We ran TM on K2CrOF5 in Cmcm, #63 and found that its maximum spin magnetic moment on a single atom is 1.032 μ_B.

When Cd4FeOTe4 in I-4, #82 is calculated with SCAN+rVV10, the maximum spin magnetic moment on a single atom is 3.372 μ_B.

We ran vdW-DF-cx on La2MoO5 in I4/m, #87 and found that its maximum spin magnetic moment on a single atom is 0.593 μ_B.

When the neutral Sb vacancy (V_Sb) (site 2 of 3) in ordered AlAs0.25Sb0.75 in P3m1, #156 (72-atom cell) is calculated with B3LYP, the maximum spin magnetic moment on a single atom is 0.065 μ_B.

When Ca2V3O8 in C2/m, #12 is calculated with r²SCAN+rVV10, the maximum spin magnetic moment on a single atom is 0.855 μ_B.

We ran DFT-PBEsol on the neutral H vacancy (V_H) in CeC3O6H3 in R3m, #160 (26-atom cell) and found that its maximum spin magnetic moment on a single atom is 0.849 μ_B.

We ran r²SCAN+rVV10 on Sr2Mn2O5 in Pbam, #55 (remark: not the ground state) and found that its maximum spin magnetic moment on a single atom is 3.333 μ_B. As measured, it has an ordered moment of 3.44 μB (for Mn, 20 K, neutron powder diffraction).

We ran DFT (r2SCAN) on the (11-20) facet of RbCrSe2 in P-3m1, #164 (5.7 Å film) and found that its maximum spin magnetic moment on a single atom is 3.386 μ_B.

We ran DFT-PBEsol on the (010) surface of TbTaO4 in C2/c (5.5 Å film) and found that its maximum spin magnetic moment on a single atom is 5.782 μ_B.

We ran rVV10 on a 2D sheet of rhombohedral chromium triiodide (2 layers) and found that its maximum spin magnetic moment on a single atom is 2.977 μ_B, its magnetocrystalline anisotropy per atom (positive favours an easy axis over an easy plane) is 0.119 meV per atom, its magnetocrystalline anisotropy energy per unit film area (positive for an easy axis) is 0.728 mJ/m² and its local orbital moment on the most magnetic species is 0.077 μ_B.

We ran DFT-PBEsol on the (11-20) facet of SrRh2O6 in P-31m, #162 (5.2 Å film) and found that its maximum spin magnetic moment on a single atom is 0.000 μ_B.

When Ag3MnF7 in Cm, #8 is calculated with hybrid DFT (HSE06), the maximum spin magnetic moment on a single atom is 2.691 μ_B.

When the (11-20) facet of La2FeSnO6 in R-3, #148 (11.6 Å film) is calculated with HSEsol (remark: not the ground state), the maximum spin magnetic moment on a single atom is 4.108 μ_B.

When Be26AsTe27 in F-43m, #216 is calculated with DFT-PBEsol (remark: doubtful), the maximum spin magnetic moment on a single atom is 0.056 μ_B.

When the (101) facet of tetragonal molybdenum dioxide (7.8 Å film) is calculated with DFT (r2SCAN) (remark: doubtful: differences from other cells or methods may come from unequal k-meshes, smearings or other settings), the maximum spin magnetic moment on a single atom is 0.891 μ_B.

We ran TM on a neutral Al vacancy (site 2 of 2) in Ga6Al2NP7 in Cm (48-atom cell) and found that its maximum spin magnetic moment on a single atom is 0.277 μ_B.

We ran DFT-PBEsol on the (0001) facet of americium(III) chloride in P63/m, #176 (8.2 Å film) and found that its maximum spin magnetic moment on a single atom is 5.908 μ_B.

When a Br substitutional on Se (Br_Se) (site 2 of 4) in In2GaSe2S in P3m1, #156 (1 in 16) is calculated with HLE17, the maximum spin magnetic moment on a single atom is 0.079 μ_B.

When Ca substituting for Sc in La2ScAlO6 in P21/c (1 in 4) is calculated with HLE16, the maximum spin magnetic moment on a single atom is 0.103 μ_B.

We ran DFT (r2SCAN) on a Cl substitutional on O (Cl_O) in Ba2LaRhO6 in Fm-3m, #225 (1 in 18) and found that its maximum spin magnetic moment on a single atom is 0.980 μ_B.

When the (110) facet of TiMnCoGe in F-43m, #216 (8.1 Å film) is calculated with optPBE-vdW, the maximum spin magnetic moment on a single atom is 2.606 μ_B.

We ran mBJ on BaCrSeO6 in C2, #5 and found that its maximum spin magnetic moment on a single atom is 1.713 μ_B.

When the (010) facet of MnCoGe in Pnma, #62 (5.6 Å film) is calculated with DFT (r2SCAN), the maximum spin magnetic moment on a single atom is 3.968 μ_B.

We ran PBEsol+SOC on the (11-20) surface of Li2NbVSe4 in P-6m2 (3.4 Å film) and found that its maximum spin magnetic moment on a single atom is 1.777 μ_B and its max. abs. orbital moment on a single atom is 0.014 μ_B.